DFT results

We ran PBEsol on zirconium monosilicide (ZrSi) (space group Fm-3m, no. 225) and found that its volume is 19.1 Å³ per atom. Measurements on ZrSi (Cmcm) find a volume of 17.49 Å³/atom (diffraction).

When In3GaSe3S (space group Cm) (+1% uniaxial strain along [001]) is calculated with SevenNet-0+D3(BJ) (machine-learned potential), the volume is 27.6 Å³ per atom.

When MgIrZn (space group I4mm, no. 107) is calculated with PET-OMAD-S (machine-learned potential), the volume is 14.7 Å³ per atom.

We ran r2SCAN on Zn2Ge2P3Sb (space group C2, no. 5) and found that its volume is 21.8 Å³ per atom.

We ran PBEsol on Nb3RuCN3 (space group Pm) and found that its volume is 10.5 Å³ per atom.

We ran r2SCAN on Ta2BeNb3 (space group R-3m, no. 166) and found that its volume is 16.9 Å³ per atom.

We ran PET-OMAD-S (machine-learned potential) on Sc2InAlN4 (space group P2/m, no. 10) (uniaxial [100] strain of +3.6%) and found that its volume is 11.0 Å³ per atom.

When InGa3NAs3 (space group Pm) (+1% biaxial strain in the (010) plane) is calculated with LDA, the volume is 20.4 Å³ per atom.

When CsNaPdH2 (space group I4mm, no. 107) (under biaxial strain of +1.5% in the (001) plane) is calculated with r2SCAN+D3(BJ)-ATM, the volume is 22.4 Å³ per atom.

We ran BEEF-vdW on KScS2 (space group P-3m1, no. 164) and found that its volume is 23.9 Å³ per atom. Measurements on KScS2 (R-3m) find a volume of 22.76 Å³/atom (292 K, diffraction).

When MoNi3 (space group Pm-3n, no. 223) is calculated with MS1, the volume is 11.7 Å³ per atom. As measured, MoNi3 (Pmmn) has a volume of 11.90 Å³/atom (diffraction).

When K2CdGeO4 (space group I-4, no. 82) is calculated with SevenNet-l3i5 (machine-learned potential), the volume is 17.6 Å³ per atom.